{"formula": "TiTaAl₄", "sg": "Amm2", "case": "neutral Al-site vacancy (V_{Al}) (site 2 of 4), 36 atoms/cell", "xc": "DFT-PBEsol", "mean outward shift of the defect site's first shell of neighbours [Å]": -0.036, "largest shift of a host atom [Å]": 0.110}
{"formula": "MnHfO₃", "sg": "R3c", "case": "Au at the Mn position (Au_{Mn}), 1-in-8 replacement", "xc": "DFT (LDA)", "net spin moment of the cell [μB]": 4, "largest spin moment on one atom [μB]": 3.751}
{"formula": "InGaNAs", "sg": "P3m1", "xc": "PET-MAD-S 1.6 (machine-learned potential)", "remark": "without LO-TO splitting", "highest zone-center phonon [cm-1]": 552}
{"formula": "Mg₂ZnO₃ (010) surface", "sg": "C2/m", "case": "t_film = 13.6 Å", "xc": "PBE+D3(BJ)", "ionization potential [eV]": 5.28}
{"formula": "MnS", "sg": "R3̄m", "case": "neutral S-site vacancy (V_{S}), 28 atoms/cell", "xc": "TPSS", "net spin moment of the cell [μB]": 0.000, "largest spin moment on one atom [μB]": 4.165}
{"formula": "HfPdSi (010) surface", "sg": "Pnma", "case": "t_film = 3.8 Å", "xc": "DFT-PBEsol", "work function [eV]": 4.56}
{"formula": "NbMoS₃Se", "sg": "Cm", "case": "nanosheet, 2-layer", "xc": "PBE+D3(BJ)", "cleavage energy [J/m2]": 0.62}
{"formula": "InAlN₂", "sg": "P3m1", "xc": "DFT-PBE", "calculated smallest direct gap [eV]": 0.979, "experiment": "Al0.5In0.5N (alloy, wurtzite, P63mc): optical gap = 2.56 eV (film, sputtered on sapphire, degenerate n-type 10^20-10^21 cm-3, Burstein-Moss shifted)"}
{"formula": "InAl₂P₃ (112̄0) surface", "sg": "P3m1", "case": "t_film = 6.0 Å", "xc": "DFT (r2SCAN)", "surface energy [J/m2]": 0.94}
{"formula": "Pb3ZrTi2O9", "sg": "Cmm2", "case": "neutral Zr-on-Ti antisite, 30-atom cell", "xc": "DFT-PBE", "calculated widest gap near the Fermi level [eV]": 2.374, "calculated gap between filled and empty levels [eV]": 2.374}
{"formula": "MgAg₂", "sg": "C2/m", "xc": "PET-OMat-S (machine-learned potential)", "formation energy [eV/atom]": -0.14}
{"formula": "InGa2As3", "sg": "P3m1", "case": "(11-20) surface, 8.3 Å film", "xc": "DFT-PBE", "calculated smallest direct gap [eV]": 0.994}
{"formula": "Ta₃CrTe₃Se₅", "case": "nanosheet", "xc": "DFT (r2SCAN)", "magnetic moment [μB/atom]": 0.10}
{"formula": "alpha-quartz GeO2", "sg": "P3121", "case": "(0001) surface, 7.6 Å film", "xc": "DFT-PBEsol", "electron affinity [eV]": 5.46}
{"formula": "In₂Te₅", "sg": "Cmc2₁", "case": "nanosheet, 2-layer", "xc": "PBE+D3(BJ)", "mean distance to the nearest neighbour [Å]": 2.829, "height between the outermost atoms [Å]": 10.90, "mean spacing of the layers [Å]": 6.690}
{"formula": "WVS3Se", "sg": "P3m1", "case": "neutral S-on-W antisite, 24-atom cell", "xc": "PBE+D3(BJ)", "mean outward shift of the defect site's first shell of neighbours [Å]": 0.050, "largest shift of a host atom [Å]": 0.130}
{"formula": "chalcopyrite AgAlS₂ (110) surface", "case": "t_film = 9.9 Å", "xc": "DFT (r2SCAN)", "ionization potential [eV]": 6.26}
{"formula": "InGa₃N₄", "sg": "P3m1", "case": "Pb at the Ga position (Pb_{Ga}) (site 3 of 3), 1-in-12 replacement", "xc": "DFT-PBE", "lattice constant a [Å]": 3.343, "lattice constant c [Å]": 10.95, "mean distance from the doped site to its 4 nearest neighbours [Å]": 2.234, "change in volume per atom [%]": 3.715}
{"formula": "Chevrel-phase LaMo₆S₈", "case": "neutral La-on-Mo antisite defect (La_{Mo}), 30 atoms/cell", "xc": "DFT-PBE", "mean outward shift of the defect site's first shell of neighbours [Å]": 0.099, "largest shift of a host atom [Å]": 0.828}
{"formula": "LaCuCoGe₂", "sg": "I4̄m2", "xc": "PET-OMat-S (machine-learned potential)", "shear modulus (Hill average) [GPa]": 51.17, "Young's modulus (Hill average) [GPa]": 130.7, "elastic constant C11 [GPa]": 170.2, "elastic constant C12 [GPa]": 55.05, "elastic constant C13 [GPa]": 73.00, "elastic constant C33 [GPa]": 136.8}
{"formula": "BiScSeTe₂", "case": "nanosheet", "xc": "hybrid DFT (HSE06)", "calculated widest gap near the Fermi level [eV]": 1.249, "calculated gap between filled and empty levels [eV]": 1.249}
{"formula": "AlGaP₂", "sg": "P4̄m2", "xc": "DFT-PBE", "mean electronic relative permittivity": 9.331, "long-wavelength refractive index (mean over directions)": 3.055}
{"formula": "wurtzite MgTe", "sg": "P63mc", "xc": "SCAN", "calculated smallest direct gap [eV]": 3.070, "experiment": "band gap = 3.49 eV (β, wurtzite, direct)"}
{"formula": "cubic Co₃O₄", "case": "neutral Co-site vacancy (V_{Co}) (6-fold site), in the oxygen-rich limit, using a cell of 28 atoms", "xc": "AM05", "remark": "doubtful: it includes the strain energy of another functional's geometry", "formation energy [eV]": -0.64}
{"formula": "Fe₂S₃ (0001) surface", "sg": "R3̄c", "case": "t_film = 6.9 Å", "xc": "r²SCAN+rVV10", "remark": "doubtful: it includes the strain energy of another functional's geometry", "surface energy [J/m2]": 1.56}
{"formula": "MgWO4", "sg": "I41/amd", "case": "(110) surface, 4.8 Å film", "xc": "DFT (LDA)", "calculated band gap [eV]": 3.41, "experiment": "bulk MgWO4 (P2/c): band gap = 4.95 eV (77 K, excitation threshold of thermally stimulated luminescence)"}
{"formula": "ZrTi2N3", "sg": "Immm", "case": "(010) surface, 8.8 Å film", "xc": "DFT-PBEsol", "remark": "doubtful: it includes the strain energy of another functional's geometry", "surface energy [J/m2]": 1.54}
{"formula": "Pb₂SeTe", "sg": "Pm", "case": "neutral Pb-site vacancy (V_{Pb}) (site 1 of 6), 24 atoms/cell", "xc": "DFT-PBE", "mean outward shift of the defect site's first shell of neighbours [Å]": 0.074, "largest shift of a host atom [Å]": 0.231}
{"formula": "Na₃In₂CoO₆ (010) surface", "sg": "C2/m", "case": "t_film = 9.4 Å", "xc": "hybrid DFT (HSE06)", "calculated band gap [eV]": 2.81}
{"formula": "HfNbC₂", "sg": "P6̄m2", "xc": "DFT-PBEsol", "volume [Å³/atom]": 11.6}
{"formula": "LaPd₂P₂", "sg": "Fmmm", "xc": "LAK", "density of states within about 0.4 eV of the Fermi level [states/eV per atom]": 0.290}
{"formula": "Sn₂S₃Te", "sg": "P3m1", "xc": "r²SCAN+D3(BJ)", "lattice constant a [Å]": 3.757, "lattice constant c [Å]": 12.31}